First-principles data

Calculations on monoclinic GaAlSb2 (Cm) with DFT-r2SCAN yield a density ρ of 4.832 g/cm3, a mean nearest-neighbour (NN) spacing of 2.661 Å, a unit-cell edge length a of 22.54 Å, a b of 4.347 Å, a c lattice constant of 7.160 Å and a β angle of the conventional unit cell of 90.00 deg. Calculations on trigonal Ti2VCN2 (P3m1) with DFT-PBE yield a unit-cell edge length a of 2.992 Å, a c lattice constant of 7.306 Å, a density ρ of 5.472 g/cm3 and a mean nearest-neighbour (NN) spacing of 2.094 Å. With HSE06@PBE, we obtain for orthorhombic InAlO3 (Imma) (-1% (010) biaxial strain) a calculated minimum direct energy gap of 3.358 eV. Calculations on VAsBr (P3m1) with DFT (LDA) yield a calculated bandgap of 0.00 eV. Calculations on rhombohedral Ga7P5As2 (R3m) (+1.5% (10-10) biaxial strain) with GFN1-xTB (tight binding) yield an energy relative to the unstrained structure of 3.981 meV per atom and a mean in-plane stress (negative in compression) of 1.838 GPa. Calculations on Zn3SeTe2 (P3m1) with DFT-PBE yield a bulk modulus B of 47 GPa. With DFT-PBEsol, we obtain for tetragonal Ni6GaAl (P4/mmm) (+2% (001) biaxial strain) a density of states within about 0.2 eV of the Fermi energy of 0.942 states/eV per atom, a spin polarization near the Fermi level of -40.09 %, a largest single-site spin moment (m_max) of 0.257 μB, an energy relative to the unstrained structure of 5.223 meV per atom and a mean in-plane stress (negative in compression) of 3.634 GPa. Calculations on gamma-MoC (-1% uniaxial strain parallel to [0001]) with DFT-PBE yield a V/N of 10.4 Å³/atom. With DFT-r2SCAN, we obtain for orthorhombic TiPtSiGe (Pmn2_1) (+3% uniaxial strain parallel to [100]) a largest Ge–ligand distance in the first coordination shell of 2.719 Å and an average transverse strain of -0.969 %. With MACE-MPA-0 (machine-learned potential), we obtain for Hf2NS (Pmm2) a ΔEf of -1.31 eV/atom. With CHGNet 0.3.0 (machine-learned potential), we obtain for trigonal LaYIn2O6 (P3m1) a V/N of 14.0 Å³/atom. With MACE-MPA-0 (machine-learned potential), we obtain for tetragonal HfGeSi2O8 (I-4m2) a V/N of 10.3 Å³/atom. With PET-OMat-S (machine-learned potential), we obtain for tetragonal MnTe (I-4m2) (remark: doubtful) a V/N of 32.5 Å³/atom. Experimentally, MnTe (P63/mmc) has a volume of 25.20 Å³/atom (diffraction). With PBE0, we obtain for rhombohedral MgZn4S5 (R3m) a calculated minimum direct energy gap of 4.152 eV. Calculations on monoclinic PtNi3Ge4 (Pm) (+0.5% (100) biaxial strain) with DFT-PBE yield a V/N of 14.6 Å³/atom. Calculations on BaNi2P2O8 (R-3) (+0.5% biaxial strain in the (10-10) plane) with DFT-PBEsol yield a largest single-site spin moment (m_max) of 1.559 μB, an energy relative to the unstrained structure of 0.135 meV per atom and a mean in-plane stress (negative in compression) of 0.723 GPa. Experiment gives unstrained BaNi2P2O8 (R-3) an ordered moment of 2 μB (for Ni, 4.2 K, neutron diffraction). Calculations on Fe5Ni3 (Cmmm) (-2.4% biaxial strain in the (100) plane) with DFT (LDA) yield a V/N of 9.8 Å³/atom. With MACE-MPA-0 (machine-learned potential), we obtain for L12 NbRu3 (Pm-3m) (remark: without LO-TO splitting) a highest optical phonon frequency at Γ of 158 cm-1. With DFT-PBE, we obtain for trigonal Ga3AlN4 (P3m1) (-1% uniaxial strain parallel to [0001]) a unit-cell edge length a of 3.201 Å, a c lattice constant of 10.28 Å, a density ρ of 5.316 g/cm3, a mean nearest-neighbour (NN) spacing of 1.938 Å, a shortest N nearest-neighbour distance of 1.897 Å and a largest N–ligand distance in the first coordination shell of 1.973 Å. With HSE06@PBE, we obtain for monoclinic TaNb2AsO10 (Pm) (pressure: 12 GPa) a calculated bandgap of 2.07 eV. With DFT-PBEsol, we obtain for CrN (I4/mmm) (+0.5% biaxial strain in the (001) plane) a calculated bandgap of 0.00 eV. With DFT-PBEsol, we obtain for orthorhombic SrHf7 (Pmm2) (+1.5% (001) biaxial strain) a density of states within about 0.2 eV of the Fermi energy of 0.881 states/eV per atom, an energy relative to the unstrained structure of 5.296 meV per atom and a mean in-plane stress (negative in compression) of 2.526 GPa. With DFT-r2SCAN, we obtain for monoclinic Th3B2C3 (P2/m) (+2% uniaxial strain parallel to [001]) a density of states within about 0.2 eV of the Fermi energy of 0.310 states/eV per atom, an energy relative to the unstrained structure of 6.468 meV per atom and a uniaxial stress (tension positive) of 6.266 GPa. With r2SCAN+rVV10, we obtain for orthorhombic PdPt2Te3 (Cmc2_1) a calculated bandgap of 0.00 eV. With PET-OMAD-S (machine-learned potential), we obtain for cubic LiAg7 (Fm-3m) a V/N of 16.3 Å³/atom. Calculations on trigonal InBSb2 (P3m1) (pressure: 1.5 GPa) with DFT-PBEsol yield a density of states within about 0.2 eV of the Fermi energy of 0.262 states/eV per atom and a mean Fermi speed of 5.235 10⁵ m/s. With DFT-PBE, we obtain for a sheet of BiSb5Te9 (-2% uniaxial strain in its plane, at right angles to a shortest lattice vector) an ionization energy of 5.01 eV. Calculations on In2Ga2SSe3 (P3m1) (-1% uniaxial strain along [11-20]) with PBEsol+D3 yield a V/N of 25.6 Å³/atom. Calculations on Ba2NiWO6 (Fm-3m) with DFT-PBEsol yield a V/N of 12.8 Å³/atom. Measurements on Ba2NiWO6 (Fm-3m) find a volume of 13.12 Å³/atom (diffraction). With DFT-PBEsol, we obtain for GeSiCSn (Pmm2) (at 16 GPa) a V/N of 15.7 Å³/atom. Calculations on rhombohedral Zr2TaNb2N5 (R3m) with DFT-PBEsol yield a ΔEf of -1.50 eV/atom. With PBE+D3, we obtain for a nanosheet of MgHgCl4 an ionization energy of 7.72 eV.